Calculated properties

crystal; symmetry; case; method; remark; calculated Eg (direct) [eV]; measured
SiC (silicon carbide); P-6m2, no. 187; -; hybrid DFT (HSE06); -; 2.683; SiC (cubic, F-43m): smallest direct gap 6.0 eV (300 K)
As2BaGa2; P21/c, no. 14; (010) surface, 19.7 Å thin film; BLYP+D3; -; 0.933; -
Ge3SiSn2; Cm, no. 8; (010) surface, d_slab = 6.4 Å, hydrogen termination; hybrid DFT (HSE06); -; 2.194; -
ordered Ge0.5Si0.5O2; Pmn21, no. 31; (100) surface, 8.4 Å thin film; HSE06@PBE; -; 2.978; -
SSb2SeTe; Pm, no. 6; sheet, 2 layers thick; PBE+D3(BJ); -; 0.469; -
GeHSi3; -; sheet, Cl-terminated in place of the outermost H; HSE06@PBE; -; 1.202; -
AlCInTe; R3m, no. 160; (11-20) surface, 3.6 Å thin film; DFT (PBEsol); -; 1.119; -
PbSeO3; P21/m; (001) surface, 12.8 Å film; HSE06@PBE; -; 4.455; bulk PbSeO3 (P21/m): band gap 3.17 eV
BInNP; P3m1, no. 156; (11-20) surface, 10.1 Å thin film; HSE03; -; 0.796; -
SSe5Sn3; R3, no. 146; sheet, 2 layers thick; PBE+D3(BJ); -; 0.871; bulk SSe5Sn3 (alloy, P-3m1): optical gap 1.41 eV (300 K, piezoreflectance)
Cu2S; P43212; (001) surface, 13.0 Å film; hybrid DFT (HSE06); -; 2.115; Cu2S (γ (chalcocite), P21/c): smallest direct gap 1.7 eV (film, 300 K, transmission and reflection)
O5TaV; P21/m, no. 11; (010) surface, 3.7 Å thin film; HSEsol; -; 3.445; -
HfTiO4; I41md; (110) surface, 9.4 Å film; HSEsol; -; 4.569; -
ordered Zn0.5Hg0.5Te; R3m, no. 160; (11-20) surface, 11.3 Å thin film; PBEsol+U; -; 0.821; -
WMoS3Se; Cm; -; hybrid DFT (HSE06); -; 2.114; -
GaInS3; Cm, no. 8; (010) surface, 3.8 Å thin film; HSE06@PBE; -; 2.221; bulk GaInS3 (P61): band gap 2.73 eV (imaging spectroscopic ellipsometry)
Ga2GePbTe2; C2/m, no. 12; sheet, 2 layers thick; r2SCAN+D3(BJ); doubtful: the gap is so narrow that the bands may be crossed or inverted; 0.033; -
ordered Sn0.5Ge0.5N; Ima2, no. 46; (010) surface, 3.9 Å thin film; PBE0@PBE; -; 2.882; -
LiAlO2 (lithium metaaluminate); P41212, no. 92; (001) surface, 9.4 Å thin film; LAK; -; 4.364; -
SiO2; -; (001) film, about 9 Å thick; HSEsol; -; 5.228; -
PbSSeZn; P63mc, no. 186; -; SCAN; -; 1.635; -
BeS2Sn; Cm, no. 8; -; HSE06@PBE; -; 2.885; -
rutile magnesium fluoride; -; (110) surface, 16.4 Å thin film; PBE0; -; 8.960; bulk MgF2 (P42/mnm): band gap 12.4 eV (reflectance)
trirutile-type magnesium tantalate; -; (001) surface, 18.4 Å thin film; HSE06@PBE; -; 4.709; bulk MgTa2O6 (P42/mnm): band gap 4.28 eV (absorption edge in optical transmission)
C2HfSi; R3m, no. 160; (11-20) surface, 9.8 Å thin film; HSE06@PBE; -; 1.756; -
delafossite AgAlO2; R-3m; -; HSE06@PBE; -; 4.164; -
BiSb3Te6; Cm, no. 8; sheet, 1L; PBE+D3(BJ); -; 0.958; bulk BiSb3Te6 (alloy, R-3m): band gap 0.17 eV (FTIR absorption edge)
ordered Sn0.5Ge0.25Si0.25; P3m1, no. 156; (11-20) surface, d_slab = 8.6 Å, hydrogen termination; DFT (PBEsol); -; 1.072; -
BiSbSe3; Cc; (010) surface, 11.2 Å film; HSE06@PBE; -; 1.541; -
cuprite (dicopper oxide); -; -; hybrid DFT (HSE06); -; 2.047; band gap 2.1 eV (298 K)
MgO3Sn2; P21/m, no. 11; (010) surface, 8.0 Å thin film; DFT (PBE); -; 1.590; -
ordered In0.5Ga0.5Se; P-3m1, no. 164; sheet, 1L; HSE06@PBE; -; 2.462; -